Calculated properties

[DFT (LDA)] rhombohedral Pb2TeBr2 [R-3m, rhombohedral]: C13 = 17.41 GPa, C33 = 27.72 GPa, C44 = 13.09 GPa, Voigt-Reuss-Hill Poisson ratio ν_VRH = 0.289
[EAM (force field)] tetragonal ZrTiPd [P4/nmm, tetragonal], +1.6% isotropic strain within the (001) plane (remark: doubtful: it relaxed to a cell whose proportions differ from the given one's by over 8%): frequency of the lowest Γ-point optical mode (negative values denote imaginary frequencies) = 88.26 1/cm
[DFT-r2SCAN] cubic K2NaAgF6 [Fm-3m, cubic] (remark: doubtful: a missing or small moment may come from starting with too little spin, or none): calculated Eg = 0.0 eV
[DFT-HSE06] rhombohedral Ba2NF [R-3m, rhombohedral], +0.8% isotropic strain within the (0001) plane: calculated Eg = 1.9 eV
[optB88-vdW] Hf6Te3Se [Amm2]: mean density of states in a window of roughly ±0.4 eV centred on EF = 0.525 states/eV per atom
[DFT-r2SCAN] rhombohedral Rb3CrO3F3 [R3, rhombohedral]: formation energy from the elements = -2.4 eV per atom
[mBJ] tetragonal Ga4P2AsSb [P-4m2, tetragonal]: hole conductivity effective mass (directional harmonic mean) = 0.221 m_e
[DFT (LDA)] cubic magnesium methanide [Fm-3m, cubic], +0.75% isotropic strain within the (110) plane: E_strained − E_unstrained = 1.061 meV atom⁻¹, direction-averaged in-plane stress σip (positive for tension) = 1.744 GPa
[DFT-r2SCAN] HfPbGe2O8 [Pmmm]: hole conductivity effective mass (directional harmonic mean) = 1.622 m_e
[GW (G₀W₀@r2SCAN)] orthorhombic Cs2H2FI3 [Fmm2, orthorhombic]: calculated minimum direct band gap = 5.794 eV
[DFT-PBEsol] Hg6S5Se [P31m] (remark: doubtful: two programs disagree under PBEsol): V/N = 26 Å³/atom
[r2SCAN+SOC] orthorhombic SnGe8Si3 [Pmm2, orthorhombic] (remark: doubtful: the gap is so narrow that the bands may be inverted): electron effective mass = 0.28 m_e
[BEEF-vdW] tetragonal V4PtZn [P4/mmm, tetragonal]: formation energy from the elements = -0.1 eV per atom
[rigid-ion Morse (force field)] ilmenite-type magnesium metasilicate, -0.75% [1-100] uniaxial strain: E_strained − E_unstrained = 0.355 meV atom⁻¹, tension-positive uniaxial stress = -1.854 GPa
[DFT-PBEsol] tetragonal IrRhPt10 [I4/mmm, tetragonal], 1.5 GPa: mean density of states in a window of roughly ±0.4 eV centred on EF = 1.453 states/eV per atom
[r2SCANh] LiLa2NbO6 [P21/c], +3% shear strain between [001] and [010]: calculated minimum direct band gap = 4.981 eV
[DFT-PBEsol] Sc4O [Pm-3m] (remark: without LO-TO splitting): highest Γ-point phonon frequency = 344 1/cm
[optB88-vdW] hexagonal HfCuIn [P63mc, hexagonal]: mean density of states in a window of roughly ±0.2 eV centred on EF = 0.271 states/eV per atom
[DFT-HSE06] C49 TiSi2 [Cmcm], +4.5% uniaxial strain along [001], other dimensions held: mean density of states in a window of roughly ±0.2 eV centred on EF = 0.222 states/eV per atom, E_strained − E_unstrained = 28.14 meV atom⁻¹, tension-positive uniaxial stress = 13.65 GPa
[DFT-r2SCAN] hexagonal ordered W0.6Mo0.4C [P-6m2, hexagonal]: V/N = 10 Å³/atom
[DFT-r2SCAN] trigonal Mg6Ir2Rh [P-3m1, trigonal]: unit-cell edge length a = 4.489 Å, cell length c = 8.420 Å, ρ_calc = 7.154 g/cm3, average nearest-neighbour interatomic distance = 2.627 Å
[GFN1-xTB (tight binding)] fluorite-type nickel disilicide, strained +6.75% in shear between [110] and [001]: E_strained − E_unstrained = 4.226 meV atom⁻¹, τ = 0.841 GPa
[DD-RSH-CAM] CaNbNO2 [P4mm]: calculated Eg = 4.1 eV [expt.: CaNbNO2 (alloy, Pnma): band gap = 2.16 eV (diffuse reflectance)]
[SevenNet-0 (machine-learned potential)] hexagonal BaRh3B2 [P6/mmm, hexagonal], -2% isotropic strain within the (0001) plane: E_strained − E_unstrained = 6.984 meV atom⁻¹, direction-averaged in-plane stress σip (positive for tension) = -3.738 GPa
[DFT-PBEsol] tetragonal Ti2CuPb [P4/mmm, tetragonal]: V/N = 17 Å³/atom
[PET-OMat-S (machine-learned potential)] orthorhombic Ta3In [Cmmm, orthorhombic]: V/N = 19 Å³/atom
[PET-OMAD-S (machine-learned potential)] monoclinic Cs3RbLi2P2 [Pm, monoclinic], +3% [100] uniaxial strain: E_strained − E_unstrained = 1.170 meV atom⁻¹, tension-positive uniaxial stress = 0.358 GPa
[DFT-PBEsol] trigonal Ba2SrO3 [P-3m1, trigonal]: frequency of the lowest Γ-point optical mode (negative values denote imaginary frequencies) = 56.04 1/cm, relative permittivity εr (electronic contribution, averaged over directions) = 4.184, orientation-averaged phonon thermal conductivity at 300 K = 2.387 W/m-K, phonon thermal conductivity κph in the plane normal to c at 300 K = 2.370 W/m-K, c-axis lattice thermal conductivity at 300 K = 2.420 W/m-K, isotopically pure lattice thermal conductivity κ_pure at 300 K, averaged over x, y and z = 2.390 W/m-K
[B3PW91] half-Heusler HfPtGe [F-43m, cubic], +0.8% isotropic strain within the (111) plane: calculated minimum direct band gap = 2.151 eV
[EAM (force field)] Al6CuNi5 [Immm]: maximum phonon frequency at Γ (simulation cell) = 316.1 1/cm, excess enthalpy over a mechanical mixture of P6/mmm AlCu and P6/mmm AlNi = 1.050 meV atom⁻¹
[rVV10] trigonal Ga6Se5S [P3m1, trigonal] (remark: without LO-TO splitting): highest Γ-point phonon frequency = 304 1/cm
[r2SCAN+D3(BJ)] monoclinic ordered ZrS0.5Se1.5 [Pm, monoclinic]: mean distance between the zirconium site and the 6 closest atoms = 2.658 Å